{"compound": "HfP3Y2", "space_group": "I4/mmm", "method": "LDA", "density of states within about 0.2 eV of the Fermi level [states/eV per atom]": 0.241}
{"compound": "Se5Zr", "space_group": "Cmcm", "method": "optPBE-vdW", "bulk modulus [GPa]": 25}
{"compound": "MoS4Te4W3", "space_group": "P3m1", "system": "under biaxial strain of -3% in the (0001) plane", "method": "HSE06+D3(BJ)", "calculated band gap [eV]": 0.00}
{"compound": "ZnO", "space_group": "F-43m", "method": "HSE06", "remark": "without LO-TO splitting", "top optical phonon [cm-1]": 389, "measured": "ZnO (P63mc): highest zone-centre phonon 551.7 cm⁻¹ (single crystal, 10 K, inelastic neutron scattering)"}
{"compound": "Ca2CuF2O2", "space_group": "I4/mmm", "method": "HSE06", "calculated band gap [eV]": 0.00}
{"compound": "CGe3Si3Sn", "space_group": "R3m", "method": "PBEsol", "density of states within about 0.2 eV of the Fermi level [states/eV per atom]": 0.043}
{"compound": "Mg3N2", "space_group": "P63/mmc", "system": "ε_biax = -2.25% in the (0001) plane, all other strains zero", "method": "HSE06", "remark": "without LO-TO splitting", "top optical phonon [cm-1]": 708}
{"compound": "CsRbTe2", "space_group": "Pmc21", "method": "SCAN+rVV10", "mean electron mass [m_e]": 0.99}